Calculated properties

crystal & space group & case & method & remark & result & measured \\
\hline
KCrF3 & C2/m & -2.4% biaxial strain in the (001) plane, other dimensions held & GGA-PBE & - & calculated band gap 0.21 eV & - \\
tetragonal GaSrLiP$_{2}$ & I$\bar{4}$m2 & uniaxial strain ε = -1% along [110] & GGA-PBEsol & - & calculated smallest direct gap 0.812 eV & - \\
tetragonal silver indium ditelluride & P$\bar{4}$m2 & at a pressure of 1 GPa & GGA-PBE & - & volume 34.1 Å³/atom & AgInTe2 (I-42d) at ambient pressure: volume = 33.02 Å³/atom (diffraction) \\
Mg2SnO4 & Pbam & - & GGA-PBE & - & density 4.768 g/cm³; mean distance to the nearest neighbour 2.052 Å; lattice constant a 5.214 Å; lattice constant b 9.939 Å; lattice constant c 3.109 Å; shortest distance from Sn to another atom 2.089 Å & Mg2SnO4 (spinel, Fd-3m): density = 4.864 g/cm³ (X-ray density) \\
In4AlN3As2 & R3m & - & GGA-PBE & - & density 5.777 g/cm³; mean distance to the nearest neighbour 2.241 Å; lattice constant a 3.739 Å; lattice constant c 48.29 Å; mean distance from the As site to its 4 nearest neighbours 2.586 Å & - \\
trigonal AlGa$_{2}$YN$_{4}$ & P3m1 & - & PET-OMAD-S (machine-learned potential) & - & volume 12.7 Å³/atom & - \\
Zn5Se2Te3 & R3m & - & PET-OMAD-S (machine-learned potential) & - & bulk modulus 53 GPa & - \\
rhombohedral Bi$_{2}$CuAgLi$_{4}$ & R3m & - & PET-OMat-S (machine-learned potential) & - & elastic constant C44 13.45 GPa & - \\
GaAl3N4 & Pm & Pm order with 38% unlike pairs & r²SCAN+rVV10 & doubtful: it includes the strain energy of another functional's geometry & formation energy -1.48 eV/atom & - \\
rhombohedral ordered Cd$_{0.5}$Hg$_{0.5}$S & R3m & - & Stillinger-Weber (force field) & - & volume 25.0 Å³/atom & - \\
hexagonal Al$_{2}$Ni$_{7}$Ge$_{2}$ & P$\bar{6}$m2 & (0001) plane strained biaxially by -2.25%, remaining dimensions unchanged & GGA-PBEsol & - & density of states within about 0.4 eV of the Fermi level 0.475 states/eV per atom; energy relative to the unstrained cell 19.35 meV/atom; mean in-plane stress, positive in tension -12.15 GPa & - \\
SrPbZr2O6 & I4mm & on the lattice of SrPbTi2O6 & GGA-PBE & - & electron effective mass 0.38 m_e & - \\